Simulation summary

Q: What does LDA+SOC give for Be3Al [No. 187]?
A: The density of states within about 0.2 eV of the Fermi energy is 0.302 states/eV per atom and the average v_F is 8.450 10⁵ m/s.

Task: estimate the PBEsol result for LiCoOSe [No. 160] (pressurized to 3 GPa).
Answer: length of lattice vector a 3.122 Å, cell parameter along the c axis 16.65 Å, calculated density 5.700 g/cc, average nearest-neighbour interatomic distance 2.065 Å, shortest Co–neighbor distance in the first coordination shell 2.116 Å and d_max from Co to its first coordination shell 2.228 Å

Q: What does PBE give for PdAgNiIn [P3m1]?
A: The average volume per atom is 16.7 Å³/atom.

Task: estimate the rVV10 result for Ge2V2Te5 [No. 164] (remark: without LO-TO splitting).
Answer: maximum zone-center phonon frequency (no LO-TO splitting) 177 cm-1

Task: estimate the PBE+D3(BJ) result for SnF4 (stannic fluoride) [No. 139].
Answer: minimum optical phonon frequency ω_min at the Γ point (imaginary modes negative) 132.0 cm-1, direction-averaged optical dielectric constant 2.450, zero-frequency electronic refractive index (directional average) 1.565 and double refraction (n_e − n_o) -0.008

Q: What does PBE give for LaZn3Si2 [No. 191]?
A: The minimum optical phonon frequency ω_min at the Γ point (imaginary modes negative) is 38.48 cm-1.

Q: What does GW (G0W0 from PBE) give for BeSeO4 (beryllium selenate) [No. 82] (at the lattice parameters of BeSO4)?
A: The calculated energy band gap is 7.29 eV.

Task: estimate the LDA+U result for MnGeS2 [No. 12] (ε_biax = -1.5% in the (001) plane).
Answer: magnetic moment per atom 0.00 μB per atom

Task: estimate the PET-MAD-S 1.6 (machine-learned potential) result for Zr4S4SeTe3 [No. 160].
Answer: enthalpy of formation -1.50 eV/atom

Q: What does r2SCAN give for CoPdNi6 [No. 123]?
A: The average volume per atom is 11.2 Å³/atom.

Q: What does PBE+D3(BJ) give for TaNbO4 [P-3m1]?
A: The average volume per atom is 12.6 Å³/atom.

In the lab, PbTiO3 (P4mm) shows a volume of 12.62 Å³/atom (298 K, diffraction).
Task: estimate the PBE result for tetragonal lead(II) titanate (remark: doubtful: it relaxed to a cell whose proportions differ from the given one's by over 8%).
Answer: average volume per atom 14.1 Å³/atom

Q: What does PBE give for Cd4SSeTe2 [No. 160] (ε_biax = +4.5% in the (0001) plane)?
A: The length of lattice vector a is 4.689 Å, the cell parameter along the c axis is 42.51 Å, the calculated density is 5.022 g/cc, the average nearest-neighbour interatomic distance is 2.731 Å, the shortest Te–neighbor distance in the first coordination shell is 2.857 Å and the d_max from Te to its first coordination shell is 2.870 Å.

Q: What does PBEsol give for Sc2AlInN4 [No. 5]?
A: The calculated density is 5.480 g/cc, the average nearest-neighbour interatomic distance is 2.145 Å, the length of lattice vector a is 6.218 Å, the b-axis lattice constant is 12.56 Å, the cell parameter along the c axis is 5.429 Å and the conventional-cell β is 124.7 deg.

Task: estimate the PBE result for AgCrO2 (silver chromium dioxide) [No. 166] (at the lattice parameters of NaCrO2).
Answer: magnetic moment per atom 0.75 μB per atom

Task: estimate the r2SCAN result for HfTa3Si4 [No. 47] (pressurized to 20 GPa).
Answer: density of states within about 0.2 eV of the Fermi energy 0.373 states/eV per atom

Task: estimate the BLYP result for PbVO2S [No. 123].
Answer: magnetic moment per atom 0.20 μB per atom

Task: estimate the PBE result for hexagonal close-packed lanthanum metal.
Answer: density of states within about 0.2 eV of the Fermi energy 2.038 states/eV per atom and average v_F 3.252 10⁵ m/s

Q: What does PBE give for CoAuSn8 [No. 21]?
A: The average volume per atom is 25.0 Å³/atom.

Task: estimate the PET-OMat-S+D3(BJ) (machine-learned potential) result for Zn3InGaO6 [No. 160] (+2.4% strain applied along the [1-100] axis).
Answer: average volume per atom 12.1 Å³/atom

Task: estimate the PBE result for LiTi3O4 [Cmmm].
Answer: average volume per atom 9.3 Å³/atom

Task: estimate the PBEsol result for HfZrGe2O8 [Pmm2].
Answer: m_e* 0.27 m_e

Task: estimate the r2SCAN result for NiAl (nickel monoaluminide) [No. 166].
Answer: density of states within about 0.2 eV of the Fermi energy 0.376 states/eV per atom and average v_F 6.625 10⁵ m/s

Q: What does GFN1-xTB (tight binding) give for In3Ga2P4As [No. 160]?
A: The bulk modulus B is 68 GPa.

Q: What does PBEsol give for ZrSn3O6 [P4/mmm]?
A: The calculated density is 6.565 g/cc, the average nearest-neighbour interatomic distance is 2.203 Å, the length of lattice vector a is 4.111 Å, the cell parameter along the c axis is 8.134 Å and the avg. NN distance at the Zr site (6 neighbors) is 2.057 Å.

Q: What does PBE give for TlCaCl3 (thallium calcium chloride) [No. 221]?
A: The bulk modulus B is 25 GPa.

Measurements on La2CdS4 (Th3P4 type, I-43d) find an optical gap of 2.6 eV (approximate, optical absorption).
Q: What does HSE03 give for La2CdS4 [No. 122]?
A: The calculated energy band gap is 2.51 eV.

Task: estimate the optB88-vdW result for AlBN2 [No. 38] (remark: doubtful).
Answer: m_e* 0.51 m_e

Q: What does r2SCAN give for HfSnSSe3 [P3m1]?
A: The m_h* (harmonic average over directions) is 0.296 m_e.

Task: estimate the LAK result for W4HfSi7 [No. 38] (pressurized to 4 GPa).
Answer: density of states within about 0.4 eV of the Fermi energy 0.127 states/eV per atom

Experimentally, unstrained C (diamond, Fd-3m) has a hole mass of 0.75 m_e (Hall effective mass).
Q: What does GFN1-xTB (tight binding) give for C (carbon) [No. 227] (ε_biax = -0.5% in the (001) plane)?
A: The m_h* (harmonic average over directions) is 0.422 m_e, the energy relative to the unstrained structure is 1.056 meV/atom and the average in-plane stress (σ_xx + σ_yy)/2 (tensile > 0) is -6.105 GPa.

Task: estimate the PBE result for Fe2Co3Pt [Cmmm].
Answer: enthalpy of formation -0.02 eV/atom